compound	space group	system	method	remark	cell volume per atom [Å^3/atom]	lab value
Mg2ZnSi	#38	-	PET-OMat-S (machine-learned potential)	-	19	-
BaN6 (barium diazide)	#70	-	LDA	doubtful: it relaxed to a cell whose proportions differ from the given one's by over 8%	16	-
LiO8	#5	-1.6% (001) biaxial strain	GGA-PBEsol	-	10	-
MnCo3Ni	#8	-	GGA-PBEsol	doubtful	10	-
Ga3Al2PSb4	#160	-	HISS	-	27	-
rock-salt CdS	Fm-3m	+2% biaxial strain in the (111) plane	r²SCAN	-	21	unstrained CdS (F-43m): volume = 24.81 Å³/atom (diffraction)
NaTlS2	#160	-	GGA-PBEsol	-	22	-
TiRh	P2/m	-	GGA-PBEsol	-	14	TiRh (P4/mmm): volume = 14.60 Å³/atom (diffraction)
Sr3MgN	#221	-	r²SCAN	-	31	-
CaYCuSe3	#63	-	HSE	-	23	-
LaYMn2Co2Sb4	#21	-	GGA-PBEsol	-	20	-
In2GaAl2N5	#119	-	r²SCAN	-	13	-
MgZn2PBr3	#6	-	r2SCAN+rVV10	-	26	-
Hf4SiP	I422	-	WC	-	18	-
Ga2AlPSb2	#156	-1% (10-10) biaxial strain	GGA-PBEsol	-	26	-
IrCuZn4	#123	-	OFR2	-	16	-